- Mg<sub>3</sub>N [P6<sub>3</sub>22]: DFT-r2SCAN N(E) within ~0.2 eV of E<sub>F</sub> 0.391 states/eV per atom
- CuLi<sub>2</sub>Ge [F-43m]: MS2 N(E) within ~0.2 eV of E<sub>F</sub> 0.252 states/eV per atom, mean Fermi velocity ⟨v<sub>F</sub>⟩ 9.605 10⁵ m/s
- AlTi<sub>2</sub>C MAX phase, +1.5% biaxial strain in the (0001) plane: DFT-PBE N(E) within ~0.2 eV of E<sub>F</sub> 0.348 states/eV per atom, strain energy per atom 6.179 meV atom⁻¹, average in-plane stress (σ<sub>xx</sub> + σ<sub>yy</sub>)/2 (tensile > 0) 4.780 GPa
- Al [Fm-3m], +1% uniaxial strain along [110]: DFT-r2SCAN N(E) within ~0.2 eV of E<sub>F</sub> 0.352 states/eV per atom, mean Fermi velocity ⟨v<sub>F</sub>⟩ 15.41 10⁵ m/s, ħω_p (directional average) 12.38 eV, product of resistivity and electron mean free path, averaged over directions 5.316 10⁻¹⁶ Ω m², strain energy per atom 0.937 meV atom⁻¹, σ (uniaxial, tension positive) 1.472 GPa [lab value: unstrained Al (Fm-3m): plasma energy = 15.1 eV (Drude plasma energy), product of resistivity and mean free path = 7.6 10⁻¹⁶ Ω m² (single crystal, by Fuchs' model, residual resistivity against thickness)]
- B2 CoAl [Pm-3m]: DFT-PBE N(E) within ~0.2 eV of E<sub>F</sub> 0.398 states/eV per atom, mean Fermi velocity ⟨v<sub>F</sub>⟩ 2.922 10⁵ m/s, ħω_p (directional average) 4.002 eV, product of resistivity and electron mean free path, averaged over directions 17.21 10⁻¹⁶ Ω m²
- face-centered cubic iridium, +1.8% shear strain between [001] and [110]: RPBE N(E) within ~0.2 eV of E<sub>F</sub> 0.984 states/eV per atom, mean Fermi velocity ⟨v<sub>F</sub>⟩ 7.437 10⁵ m/s, ħω_p (directional average) 10.31 eV, product of resistivity and electron mean free path, averaged over directions 3.751 10⁻¹⁶ Ω m², strain energy per atom 3.807 meV atom⁻¹, shearing stress 4.446 GPa [lab value: Ir (Fm-3m): product of resistivity and mean free path = 3.8 10⁻¹⁶ Ω m² (film, 295 K, by Fuchs' model, Fuchs-Sondheimer fit of resistivity against thickness)]
- rock-salt zirconium nitride, at 7.5 GPa: DFT-PBEsol N(E) within ~0.2 eV of E<sub>F</sub> 0.316 states/eV per atom, mean Fermi velocity ⟨v<sub>F</sub>⟩ 10.61 10⁵ m/s, ħω_p (directional average) 9.101 eV, product of resistivity and electron mean free path, averaged over directions 6.462 10⁻¹⁶ Ω m² [lab value: ZrN (Fm-3m): plasma energy = 7.66 eV (film, 295 K, Drude-Lorentz fit to published optical spectra)]
- ZrS [P4/nmm]: DFT-r2SCAN N(E) within ~0.2 eV of E<sub>F</sub> 0.632 states/eV per atom, mean Fermi velocity ⟨v<sub>F</sub>⟩ 5.006 10⁵ m/s
- RuO2 [P42/mnm], at 1.5 GPa: WC N(E) within ~0.2 eV of E<sub>F</sub> 0.551 states/eV per atom
- MoTiN [R3m]: DFT (LDA) N(E) within ~0.2 eV of E<sub>F</sub> 0.559 states/eV per atom, mean Fermi velocity ⟨v<sub>F</sub>⟩ 3.748 10⁵ m/s
- CdAg [Pm-3m]: MS2 N(E) within ~0.2 eV of E<sub>F</sub> 0.251 states/eV per atom, mean Fermi velocity ⟨v<sub>F</sub>⟩ 15.41 10⁵ m/s
- C15 Rh<sub>2</sub>Y: DFT (LDA) N(E) within ~0.2 eV of E<sub>F</sub> 0.536 states/eV per atom
- MoTi<sub>2</sub>CN<sub>2</sub> [P3m1], on the lattice of Ti2HfCN2: DFT-PBEsol N(E) within ~0.2 eV of E<sub>F</sub> 0.517 states/eV per atom, ħω_p (directional average) 5.468 eV, basal-plane Drude plasma energy ħω_p 5.702 eV, unscreened plasma frequency along c 4.966 eV, product of resistivity and electron mean free path, averaged over directions 8.323 10⁻¹⁶ Ω m², in-plane ρλ product 7.756 10⁻¹⁶ Ω m²
- C15 Ni<sub>2</sub>Ca [Fd-3m]: DFT-PBE N(E) within ~0.2 eV of E<sub>F</sub> 0.952 states/eV per atom
- Zr<sub>2</sub>VCN<sub>2</sub> [I4mm]: DFT-PBE N(E) within ~0.2 eV of E<sub>F</sub> 0.590 states/eV per atom, spin polarization around the Fermi energy 47.54 %, largest on-site spin moment 1.082 μ_B
- Ti<sub>2</sub>RuHfN<sub>4</sub> [P4mm], on the lattice of HfZrTi2N4: r2SCAN+SOC N(E) within ~0.2 eV of E<sub>F</sub> 0.536 states/eV per atom
- 3C-silver, +1.5% biaxial strain in the (001) plane, other dimensions held: DFT-PBEsol (remark: doubtful) N(E) within ~0.2 eV of E<sub>F</sub> 0.270 states/eV per atom
- beta-titanium: PW91 N(E) within ~0.2 eV of E<sub>F</sub> 2.160 states/eV per atom, mean Fermi velocity ⟨v<sub>F</sub>⟩ 3.080 10⁵ m/s
- TiW3 [Cmmm]: DFT-PBEsol N(E) within ~0.2 eV of E<sub>F</sub> 0.765 states/eV per atom, mean Fermi velocity ⟨v<sub>F</sub>⟩ 4.740 10⁵ m/s, ħω_p (directional average) 6.564 eV, product of resistivity and electron mean free path, averaged over directions 7.506 10⁻¹⁶ Ω m²
- nickel(II) telluride [P6<sub>3</sub>/mmc], on the lattice of PdTe: WC+SOC (remark: doubtful) N(E) within ~0.2 eV of E<sub>F</sub> 0.694 states/eV per atom
- hcp thallium: DFT-r2SCAN N(E) within ~0.2 eV of E<sub>F</sub> 0.412 states/eV per atom, mean Fermi velocity ⟨v<sub>F</sub>⟩ 11.35 10⁵ m/s
- anti-CdI2-type silver oxide, on the lattice of Ag2F: DFT-r2SCAN N(E) within ~0.2 eV of E<sub>F</sub> 0.838 states/eV per atom, mean Fermi velocity ⟨v<sub>F</sub>⟩ 2.393 10⁵ m/s, ħω_p (directional average) 3.433 eV, basal-plane Drude plasma energy ħω_p 3.482 eV, unscreened plasma frequency along c 3.334 eV, product of resistivity and electron mean free path, averaged over directions 12.38 10⁻¹⁶ Ω m²
- α-gallium, +0.5% uniaxial strain along [100]: revPBE+D3(BJ) N(E) within ~0.2 eV of E<sub>F</sub> 0.212 states/eV per atom, mean Fermi velocity ⟨v<sub>F</sub>⟩ 7.990 10⁵ m/s, strain energy per atom 0.042 meV atom⁻¹, σ (uniaxial, tension positive) 0.187 GPa
- Hf2Ga [I4/mcm]: rSCAN N(E) within ~0.2 eV of E<sub>F</sub> 0.826 states/eV per atom
- epsilon-tantalum nitride [P-62m]: DFT (LDA) N(E) within ~0.2 eV of E<sub>F</sub> 0.101 states/eV per atom
- A15 GaNb<sub>3</sub>: DFT-PBE N(E) within ~0.2 eV of E<sub>F</sub> 1.502 states/eV per atom
- rock-salt scandium arsenide, +1.2% biaxial strain in the (001) plane: DFT-PBE N(E) within ~0.2 eV of E<sub>F</sub> 0.136 states/eV per atom, ħω_p (directional average) 2.994 eV, basal-plane Drude plasma energy ħω_p 2.963 eV, unscreened plasma frequency along c 3.054 eV, product of resistivity and electron mean free path, averaged over directions 40.12 10⁻¹⁶ Ω m², in-plane ρλ product 40.78 10⁻¹⁶ Ω m²
- CaF2-type nickel disilicide: DFT (LDA) N(E) within ~0.2 eV of E<sub>F</sub> 0.295 states/eV per atom, mean Fermi velocity ⟨v<sub>F</sub>⟩ 6.782 10⁵ m/s
- hcp tin: DFT-r2SCAN N(E) within ~0.2 eV of E<sub>F</sub> 0.496 states/eV per atom, ħω_p (directional average) 10.39 eV, basal-plane Drude plasma energy ħω_p 10.35 eV, unscreened plasma frequency along c 10.48 eV, product of resistivity and electron mean free path, averaged over directions 6.974 10⁻¹⁶ Ω m², in-plane ρλ product 7.063 10⁻¹⁶ Ω m²
- RuMoCSi [P3m1]: DFT-r2SCAN N(E) within ~0.2 eV of E<sub>F</sub> 0.717 states/eV per atom, mean Fermi velocity ⟨v<sub>F</sub>⟩ 3.130 10⁵ m/s, ħω_p (directional average) 4.555 eV, basal-plane Drude plasma energy ħω_p 5.126 eV, unscreened plasma frequency along c 3.112 eV, product of resistivity and electron mean free path, averaged over directions 9.199 10⁻¹⁶ Ω m²
- TiAl2 [I4/mmm]: DFT-PBE N(E) within ~0.2 eV of E<sub>F</sub> 0.530 states/eV per atom, mean Fermi velocity ⟨v<sub>F</sub>⟩ 4.369 10⁵ m/s
- PdRuHfSi<sub>2</sub> [I-4m2], on the lattice of HfRuNiSi2: DFT-PBEsol N(E) within ~0.2 eV of E<sub>F</sub> 0.354 states/eV per atom